DFT results

According to r²SCAN, ordered Cd0.625Hg0.375S in P3m1 (ordered, space group P3m1, 25% unlike pairs) has a formation energy of -0.57 eV/atom.
At the MACE-MPA-0 (machine-learned potential) level, ordered AlP0.4Sb0.6 in Imm2 shows a Debye temperature derived from elastic moduli of 325.7 K.
At the r²SCAN level, Fe4CoNi15 in P4/mmm (-2% uniaxial strain along [110]) shows a net magnetic moment μ of 1.28 μB per atom.
At the r2SCAN+SOC level, the calcium gallium antimonide CaGa2Sb in P4/mmm shows a formation energy of -0.38 eV/atom.
According to PET-MAD-S 1.6+D3(BJ) (machine-learned potential), ordered BeCdSe1.5Te0.5 in C2 has a lowest Γ-point phonon frequency excluding acoustic modes (imaginary reported as negative) of 57.07 cm-1.
At the PET-OMat-S (machine-learned potential) level, Li3SbO4 in I4/mmm shows an isotropic shear modulus μ (Hill approximation) of 79.06 GPa, a Young's modulus (Voigt–Reuss–Hill average) of 185.8 GPa, a C11 of 264.9 GPa, a C12 of 71.16 GPa, a C13 of 48.28 GPa and a C33 of 98.58 GPa.
According to SCAN, CuAl3 in Pm-3m has a DOS within ~0.2 eV of E_F of 0.367 states/eV per atom and an average electron speed at the Fermi level of 12.30 10⁵ m/s.
According to SCAN, Cs3SbO4 in Imm2 (remark: doubtful) has an orientationally averaged effective hole mass (harmonic average) of 5.122 m_e.
At the r2SCAN+rVV10 level, InB4P3Sb2 in R3m shows a density of 4.919 g/cm3, a mean distance to the closest neighbouring atom of 2.076 angstrom, a cell length a of 3.587 angstrom, a lattice constant c of 44.95 angstrom and an avg. 1NN shell distance (Sb site) of 2.228 angstrom.
According to DD-r2SCANH, ordered BaZr0.5Ti0.5O3 in P4/mmm has an onset of the high-absorption region (α ≥ 10/μm) of 4.753 eV, a R at 589 nm of 13.59 %, a refractive index at 589 nm of 2.168, a k at 589 nm of 0.000, a refractive index at 193 nm of 2.059 and a k at 193 nm of 0.699.
At the PET-OMat-S (machine-learned potential) level, the cerium ruthenium arsenide CeRu2As2 in I4/mmm (ε_biax = +2% in the (001) plane, all other strains zero) shows a strain energy E_s of 12.85 meV per atom and a mean in-plane stress σ_∥ (positive = tensile) of 5.340 GPa.
At the HSE06 level, Al2InScCu4S4Se4 in C2 shows a calculated E_gap of 2.12 eV.
At the PBEsol level, the lutetium selenide Lu6Se5 in C2/m shows a formation energy of -1.45 eV/atom.
At the r²SCAN level, Al4In2N3As3 in P3m1 (with the lattice vectors of Ga2Al4N3As3) shows a mean distance to the closest neighbouring atom of 2.080 angstrom and an avg. 1NN shell distance (In site) of 2.137 angstrom.
At the mBEEF level, cubic lanthanum gallate shows an atomic volume of 11.7 Å³/atom. As measured, LaGaO3 (Pnma) has a volume of 11.74 Å³/atom (diffraction).
According to vdW-DF-cx, HgZn5 intermetallic in P-62m has a DOS within ~0.2 eV of E_F of 0.292 states/eV per atom.